Within r²SCAN, HfZr4Se10 (P-3m1) is found to have a calculated band gap of 0.63 eV. Within HSE, Ba$_2$GaSn (Amm2, orthorhombic) is found to have a calculated band gap of 0.00 eV. Cl$_4$InNaRb$_2$ (P2/m, monoclinic) (on the lattice of Rb2NaInBr4) was studied in N12-SX, where its calculated band gap equals 4.19 eV. Within rMS-RPBEl, Zr4Ta4SiGe3 (Amm2) is found to have a calculated band gap of 0.00 eV. Within GGA-PBEsol, CaO$_3$Sn (R$\bar{3}$, rhombohedral) is found to have a calculated band gap of 3.08 eV. Measurements on CaO3Sn (R-3) find a band gap of 4.4 eV (powder, optical absorption). Al$_4$Cu$_3$Rh (Cmmm, orthorhombic) was studied in GGA-PBEsol, where its calculated band gap equals 0.00 eV. Cl$_6$CsV (R$\bar{3}$, rhombohedral) was studied in DD-PBE0, where its calculated band gap equals 2.61 eV. CaCdCu$_4$O$_6$ (Pmm2, orthorhombic) (+3% biaxial strain in the (100) plane, other dimensions held) was studied in HSE12s, where its calculated band gap equals 0.00 eV. Within GGA-PBEsol, Au$_3$Mg$_4$Nb$_2$Pd$_3$ (I4/mmm, tetragonal) is found to have a calculated band gap of 0.00 eV. Cu$_3$IrMg$_2$ (R$\bar{3}$m, rhombohedral) was studied in HISS, where its calculated band gap equals 0.00 eV. La$_2$RhTe (R$\bar{3}$m, rhombohedral) was studied in HSE, where its calculated band gap equals 0.00 eV. Within HSE, Al5AsSb4 (R3m) is found to have a calculated band gap of 1.12 eV. BrHf$_2$I$_3$Se$_4$ (P1, triclinic) was studied in BEEF-vdW, where its calculated band gap equals 1.44 eV. LiPbCl3 (Pm) was studied in HSE, where its calculated band gap equals 4.61 eV. AlAsB$_2$P$_2$ (I$\bar{4}$m2, tetragonal) (+1.5% biaxial strain in the (100) plane) was studied in PBEsol+D3(BJ)+SOC, where its calculated band gap equals 0.40 eV. Within HSE, Nb6C3N2 (C2/m) is found to have a calculated band gap of 0.00 eV. Within vdW-DF-cx, HfZrTi2Ni4Ge4 (Pm) (+2.25% shear strain between [010] and [001]) is found to have a calculated band gap of 0.54 eV. Within TPSSh, Li2Ta3Nb3O16 (C2) is found to have a calculated band gap of 4.09 eV. Within r²SCAN, BaO$_2$Sr (P4/mmm, tetragonal) is found to have a calculated band gap of 2.62 eV. Within GLLB-SC, BaSrHf2O6 (R3) (+0.75% shear strain between [0001] and [11-20]) is found to have a calculated band gap of 8.12 eV. CdMg$_2$OS$_2$ (Cm, monoclinic) was studied in r2SCAN+D3(BJ), where its calculated band gap equals 1.23 eV. Within DD-r2SCANH, Al4PAs3 (R3m) (+2% biaxial strain in the (0001) plane, other dimensions held) is found to have a calculated band gap of 2.25 eV. Hf$_2$LiN$_3$ (P$\bar{3}$m1, trigonal) was studied in TASK, where its calculated band gap equals 2.80 eV. Within r2SCAN0, chalcopyrite CuGaSe$_2$ (I$\bar{4}$2d, tetragonal) (at 2 GPa) is found to have a calculated band gap of 2.37 eV. In experiments on CuGaSe2 (chalcopyrite, I-42d) at ambient pressure, the band gap is 1.68 eV.